{"compound": "high quartz (SiO2)", "system": "-3% biaxial strain in the (10-10) plane", "method": "HSE06@PBE", "theoretical smallest direct gap [eV]": 7.732, "measured": "unstrained SiO2 (P42/mnm): optical gap = 8.75 eV (single crystal, 290 K, optical absorption threshold)"}
{"compound": "CdZn2Te3", "space_group": "Cm", "system": "Cm order with 44% unlike pairs", "method": "HSE06@PBE", "theoretical smallest direct gap [eV]": 1.548}
{"compound": "Sr2HfSnO6", "space_group": "I4/m", "method": "vdW-DF", "theoretical smallest direct gap [eV]": 4.314}
{"compound": "TiO2(B)", "method": "HSE06", "theoretical smallest direct gap [eV]": 4.468, "measured": "TiO2 (anatase, I41/amd): smallest direct gap = 3.98 eV (experiment quoted from earlier work)"}
{"compound": "Ba2TiSnO6", "space_group": "Pmm2", "method": "optB86b-vdW", "theoretical smallest direct gap [eV]": 2.436}
{"compound": "ScGaN2", "space_group": "P3m1", "method": "GGA-PBE", "theoretical smallest direct gap [eV]": 2.171}
{"compound": "trigonal Al3SbAs2", "space_group": "P3m1, #156", "method": "LDA", "theoretical smallest direct gap [eV]": 0.846}
{"compound": "rhombohedral ordered K0.5Li0.5TaO3", "space_group": "R3, #146", "system": "+2.4% biaxial strain in the (0001) plane", "method": "HSE06@PBE", "theoretical smallest direct gap [eV]": 4.473}
{"compound": "MoSSe", "space_group": "P-6m2", "method": "HSE06@PBE", "remark": "doubtful: the step to a band edge, which was taken from another method's bands, may not hold here", "theoretical smallest direct gap [eV]": 0.796}
{"compound": "rhombohedral ordered Ga1.5In0.5O3", "space_group": "R3, #146", "method": "GGA-PBEsol", "theoretical smallest direct gap [eV]": 1.905, "measured": "Ga1.5In0.5O3 (alloy, monoclinic beta-Ga2O3 type (dominant), C2/m): band gap = 4.55 eV (film)"}
{"compound": "monoclinic Cu7InO4", "space_group": "P2/m, #10", "method": "PBE0", "theoretical smallest direct gap [eV]": 2.424}
{"compound": "trigonal Al3PAsSb", "space_group": "P3m1, #156", "method": "r²SCAN", "theoretical smallest direct gap [eV]": 1.036}